| formula | symmetry | method | result | observed |
|---|---|---|---|---|
| LaThPd₂Si₆ | P4mm, tetragonal | DFT-r2SCAN | V/N 18.1 Å3/atom | - |
| ZnGa₂GeN₄ | P4̄2m, tetragonal | DFT-HSE06 | total magnetic moment per atom 0.00 μB/atom | - |
| TaSbBrF₇ | P1, triclinic | r2SCAN+rVV10 | ΔE_f -2.83 eV/atom | - |
| Ag10Te4Br3 | Cmcm | DFT-r2SCAN | absolute ratio of negative- to positive-Grüneisen mode contributions to thermal expansion at 300 K, calculated with r²SCAN 0.0 %; r2SCAN linear CTE along the least expanding axis at 300 K -2.1 ppm/K | - |
| K₂Li₂Th₃P₄ | P3̄m1, trigonal | r2SCAN+rVV10 | total magnetic moment per atom 0.00 μB/atom | - |
| KNaH₂ | R3̄m, rhombohedral | rev-vdW-DF2 | density 1.49 g/cc; energy above the convex hull of competing phases 33 meV/atom | - |
| Sr₄Ga₅Al₃O₁₆ | P1, triclinic | DFT-r2SCAN | V/N 14.2 Å3/atom | - |
| Hg2InNbF6 | P-31m | r2SCAN+rVV10 | ΔE_f -2.36 eV/atom | - |
| K₂AgBi | Cmcm, orthorhombic | DFT-HSE06 | computed band-gap energy 1.37 eV | - |
| SrLaO₂Br | Cmcm, orthorhombic | DFT-HSE06 | computed smallest direct band-gap energy E_g,dir 4.49 eV; density 4.85 g/cc; energy above the convex hull of competing phases 18 meV/atom | - |
| HfS₂ | I4₁/amd, tetragonal | DFT-HSE06 | computed band-gap energy 1.38 eV | HfS2 (1T, CdI2-type, P-3m1): band gap 1.99 eV (300 K, optical absorption) |
| Yb₂TlGe₂ | P4/mbm, tetragonal | DFT-r2SCAN | dω/dP of the highest-frequency Γ-point mode 3.78 cm⁻¹ per GPa; Gruneisen parameter of the highest-frequency Gamma-point phonon 0.85; pressure-induced shift rate of the highest-frequency Raman peak 3.78 cm⁻¹ per GPa; smallest zone-centre mode Grüneisen parameter γ_i (ω > 50 cm⁻¹) 0.83; bulk modulus from hydrostatic compression 53 GPa; maximum zone-center phonon frequency without the nonanalytic correction 234 cm-1 | - |
| LiNb₂S₄ | P3̄m1, trigonal | DFT-r2SCAN | ΔE_f -1.38 eV/atom | - |
| LiGaSi2O6 | C2 | DFT-r2SCAN | computed smallest direct band-gap energy E_g,dir 5.50 eV | - |
| MgB₂O₄ | C2/c, monoclinic | DFT-r2SCAN | V/N 7.8 Å3/atom | - |
| ScP3O8F2 | C2 | DFT-r2SCAN | computed band-gap energy 6.17 eV | - |